With r²SCAN, we obtain for KAgHfF6 (P312) a volume of 18.3 Å³/atom.

With DFT-LDA, we obtain for BAl$_{4}$As$_{4}$Sb (Imm2) a volume of 21.5 Å³/atom.

With r²SCAN, we obtain for CrB-type ZrPd a volume of 19.0 Å³/atom.

Calculations on CaCu2Se2 (P-3m1) with r²SCAN yield a volume of 19.5 Å³/atom.

With r2SCAN+SOC, we obtain for Sn4S3Se (Pmmm) a volume of 25.1 Å³/atom.

Calculations on In$_{3}$AlN$_{2}$As$_{2}$ (C2) with r²SCAN yield a volume of 19.5 Å³/atom.

Calculations on Pb$_{3}$SeTe$_{2}$ (P-3m1) with DFT-LDA yield a volume of 30.6 Å³/atom.

With PET-OMat-S (machine-learned potential), we obtain for Ir$_{5}$Cd intermetallic (P4/mmm) a volume of 15.3 Å³/atom.

Experiment gives SiC (P3m1) a volume of 10.35 Å³/atom (diffraction). With GFN1-xTB (tight binding), we obtain for 15R-SiC a volume of 11.3 Å³/atom.

Calculations on AlB$_{2}$ (aluminum boride) (P6/mmm) with optB86b-vdW yield a volume of 8.6 Å³/atom.

With r2SCAN+rVV10, we obtain for NiPd$_{2}$O$_{4}$ (nickel palladium oxide) (Cmmm) a volume of 11.5 Å³/atom.

Calculations on LaHg$_{3}$Al intermetallic (I4mm) with r²SCAN yield a volume of 24.1 Å³/atom.

Calculations on Fe$_{2}$CoPtNi$_{2}$ intermetallic (P4mm) (-1.6% biaxial strain in the (110) plane) with GGA-PBEsol yield a volume of 11.5 Å³/atom.

Calculations on GaAlBAs$_{3}$ (P3m1) with r²SCAN yield a volume of 19.8 Å³/atom.

With PET-MAD-S 1.6 (machine-learned potential), we obtain for MgZnO$_{2}$ (magnesium zinc oxide) (P4/mmm) a volume of 9.5 Å³/atom.

With HSE, we obtain for Zr$_{2}$Ir$_{3}$In$_{2}$ intermetallic (R-3m) a volume of 18.9 Å³/atom.